With HSE06, we obtain for a (010)-oriented surface of Rb₂P₂MnS₆ in No. 14 (6.1 Å thin film) an ionization potential of 5.1 eV.
Calculations on a (010)-oriented surface of Ga₂In₃P₄Sb in No. 8 (4.1 Å thin film) with r2SCAN+D3(BJ)-ATM yield an ionization potential of 5.5 eV.
Calculations on a (100)-oriented surface of CdSe in No. 59 (8.6 Å thin film) with LDA yield an ionization potential of 6.0 eV. As measured, CdSe (P63mc) has an ionisation energy of 6.62 eV (photoemission).
Calculations on a (110)-oriented surface of Sn₄MnTe₅ in No. 79 (6.9 Å thin film) with HSE06 (remark: not the ground state) yield an ionization potential of 4.6 eV.
With HSE06, we obtain for a (010)-oriented surface of MnCa₂O₄ in No. 55 (13.9 Å thin film) an ionization potential of 5.5 eV.
With HSE12, we obtain for a (11-20)-oriented surface of CaCsSbCl₆ in No. 149 (14.0 Å thin film) an ionization potential of 7.4 eV.
With r2SCAN+rVV10, we obtain for antimony incorporated on the selenium sublattice (site 2 of 2) in a sheet of Mo₄S₅Se₂Te (1 out of 8) (remark: doubtful) an ionization potential of 5.4 eV.
Calculations on the (100) surface of CdZnS2 in Pmn21 (5.9 Å film) with r2SCAN yield an ionization potential of 6.3 eV.
With r2SCAN+D3(BJ)-ATM, we obtain for a (100)-oriented surface of Ba₂OHI in No. 12 (18.2 Å thin film) an ionization potential of 4.7 eV.
Calculations on the (001) surface of Na3LiWO5 in P-1 (14.1 Å film) with GAM yield an ionization potential of 4.5 eV.
Calculations on the (001) surface of CsLiI2 in P4/nmm (10.5 Å film) with PBEsol+SOC yield an ionization potential of 5.3 eV.
With HSEsol, we obtain for an atomically thin sheet of VTeI in No. 11 (1-layer) an ionization potential of 5.7 eV.
Calculations on a (100)-oriented surface of CuAgS in No. 62 (7.9 Å thin film) with r2SCAN yield an ionization potential of 3.5 eV.
Calculations on the (11-20) surface of ilmenite-type ZnSiO3 in R-3 (9.5 Å film) with optB88-vdW yield an ionization potential of 7.2 eV.
Calculations on a sheet of Sb6STe8 with PBEsol (remark: doubtful) yield an ionization potential of 5.2 eV.
With HSE06, we obtain for a (100)-oriented surface of BaNa₂SiSe₄ in No. 121 (3.7 Å thin film) an ionization potential of 6.0 eV.
Calculations on a (11-20)-oriented surface of NiSrH₆ in No. 166 (9.3 Å thin film) with HSE06 yield an ionization potential of 6.3 eV.
With HSE06+D3, we obtain for an atomically thin sheet of Ga₃In₃SSe₅ in No. 8 (2-layer) (remark: doubtful) an ionization potential of 6.1 eV.
With HSE06, we obtain for a (010)-oriented surface of HgMg₂S₃ in No. 43 (18.2 Å thin film) an ionization potential of 6.9 eV.
Calculations on the (010) surface of Cr2O3 in Immm (7.7 Å film) with r2SCAN (remark: not the ground state) yield an ionization potential of 4.7 eV.
With HLE16, we obtain for a (010)-oriented surface of Cd₂BaCs₂Se₄ in No. 12 (8.9 Å thin film) an ionization potential of 4.8 eV.
Calculations on a thin film exposing the (10-10) face of Zn₂Cd₃MgS₆ (~12 Å thick ({11-20} of the parent hexagonal lattice)) with WC yield an ionization potential of 6.2 eV.
Calculations on a neutral selenium-site vacancy (4-fold site) in a sheet of YHSe₂ (simulation box of 32 atoms) with HSEsol yield an ionization potential of 4.8 eV.
With r2SCAN+SOC, we obtain for a (11-20)-oriented surface of YLi₃As₂ in No. 164 (12.6 Å thin film) an ionization potential of 3.9 eV.